First-principles data

formula  symmetry  system  method  Gibbs free energy relative to the stable Pourbaix phases at 1.23 V and pH 7 [eV atom⁻¹]  atomic fraction lost to dissolution or gas evolution at pH 7 and 1.23 V (excluding O and H) [%]  Pilling–Bedworth ratio for the O-containing solids formed at pH 7 and 1.23 V
Al₂GeO₆Sr  P-1  pH: 7  a Pourbaix diagram (r2SCAN, with tabulated energies of ions and oxides)  0.13  25  0.8